{"formula": "Rh₂CuNiAl₂", "sg": "Cmcm, orthorhombic", "xc": "DFT-LDA", "average DOS within approximately ±0.4 eV of the Fermi level [states/eV per atom]": 0.557}
{"formula": "CrB2", "sg": "R-3m", "xc": "PET-OMat-S (machine-learned potential)", "formation enthalpy [eV per atom]": -0.41, "expt.": "CrB2 (C32, hexagonal, P6/mmm): formation enthalpy -31 kcal/mol, or -0.448 eV/atom"}
{"formula": "D024 TiPt₃", "sg": "P6₃/mmc, hexagonal", "case": "-2% biaxial strain in the (0001) plane", "xc": "DFT (PBEsol)", "mean atomic volume [Å3/atom]": 14.5, "expt.": "unstrained TiPt3 (P-3m1): volume 14.61 Å³/atom (diffraction)"}
{"formula": "Ge2Bi2S2Te3", "sg": "R3m", "xc": "OFR2", "remark": "doubtful: it includes the strain energy of another functional's geometry", "formation enthalpy [eV per atom]": -0.16}
{"formula": "WAu₄", "sg": "R3̄m, rhombohedral", "xc": "PET-OMat-S (machine-learned potential)", "C44 [GPa]": 16.98, "ν (Hill average)": 0.462, "vL (polycrystal) [km/s]": 3.052, "speed of sound (shear waves, polycrystal) [km/s]": 0.807, "θD from the mean sound velocity [K]": 105.8}
{"formula": "BaAg₂GeSe₄", "sg": "I4̄2m, tetragonal", "xc": "r2SCAN+rVV10", "calculated VBM–CBM gap [eV]": 0.36, "expt.": "BaAg2GeSe4 (orthorhombic, I222): band gap 1.57 eV"}
{"formula": "CoPtCuAl₃", "sg": "Pmm2, orthorhombic", "xc": "PET-OMat-S (machine-learned potential)", "formation enthalpy [eV per atom]": -0.17}
{"formula": "Li2Se2BiPS2", "sg": "Pm", "xc": "DFT (PBEsol)", "average first-shell bond length around the Bi site [Å]": 2.482}